formula, symmetry, system, expt., theory, result
rhombohedral NiAg₂O₂, "R3̄m, rhombohedral", -, volume 11.82 Å³/atom (diffraction), PBEsol, volume 11.7 Å³/atom
L10 CuAu, -, "ε_[100] = +2%, uniaxial", -, EAM (force field), "energy relative to the unstrained cell 2.213 meV/atom; uniaxial stress, positive in tension 2.412 GPa"